VI2 (P-3m1): calculated and measured properties

Lattice constant a: calculated: PBE+D3(BJ) 4.046 Å | lab: 4.058 Å (CdI2 type); 4.06 Å
Density: calculated: PBE+D3 5.6 g/cm³; PBE+D3(BJ) 5.497 g/cm³ | lab: 5.25 g/cm³ (X-ray density); 5 g/cm³ (273 K)
Formation energy: calculated: PBE+D3 -0.422 eV/atom | lab: -63 kcal/mol, or -0.911 eV/atom (formation enthalpy, CdI2 type, 298 K); -60.1 kcal/mol, or -0.869 eV/atom (formation enthalpy, 298 K)